We ran HSE06 on monoclinic Na4H2O2BrCl (#6) (-1% [010] uniaxial strain) (remark: without LO-TO splitting) and found that its highest zone-center phonon is 3824 cm⁻¹.
When hexagonal YAl2 (#191) ((0001)-plane biaxial strain: -1%) is calculated with LDA (remark: without LO-TO splitting), the highest zone-center phonon is 388 cm⁻¹.
When Ba2TlInBr5Cl (P1) (on the lattice of Sr2TlInBr5Cl) is calculated with r2SCAN (remark: without LO-TO splitting), the highest zone-center phonon is 201 cm⁻¹.
We ran MACE-MPA-0 (machine-learned potential) on TaRhAl (Imma) (on the lattice of TaCuAl) (remark: without LO-TO splitting) and found that its highest zone-center phonon is 522 cm⁻¹.
When Fr2CsK3Br6 (C2/m) is calculated with PBEsol (remark: without LO-TO splitting), the highest zone-center phonon is 114 cm⁻¹.
We ran r2SCAN on tetragonal Ir5Pt3 (#123) (2.5 GPa) (remark: without LO-TO splitting) and found that its highest zone-center phonon is 200 cm⁻¹.
When tetragonal HfZrSi2O8 (#82) ((001)-plane biaxial strain: +1.2%) is calculated with PBEsol (remark: without LO-TO splitting), the highest zone-center phonon is 850 cm⁻¹. Measurements on unstrained HfZrSi2O8 (alloy, I41/amd) find a highest zone-centre phonon of 1014 cm⁻¹ (Raman spectroscopy).
We ran PBEsol on orthorhombic Zr2Ti3VO2 (#44) (-1.2% [010] uniaxial strain) (remark: without LO-TO splitting) and found that its highest zone-center phonon is 549 cm⁻¹.
We ran PET-OMat-S (machine-learned potential) on hexagonal Ba2AuCuP2 (#187) (remark: without LO-TO splitting) and found that its highest zone-center phonon is 201 cm⁻¹.
When orthorhombic Bi2S3 is calculated with rVV10 (remark: without LO-TO splitting), the highest zone-center phonon is 279 cm⁻¹.
We ran PET-OMat-S (machine-learned potential) on cubic TaMn4Rh (#216) (remark: without LO-TO splitting) and found that its highest zone-center phonon is 288 cm⁻¹.
We ran r2SCAN on orthorhombic ScZnRhO4 (#74) (remark: without LO-TO splitting) and found that its highest zone-center phonon is 648 cm⁻¹.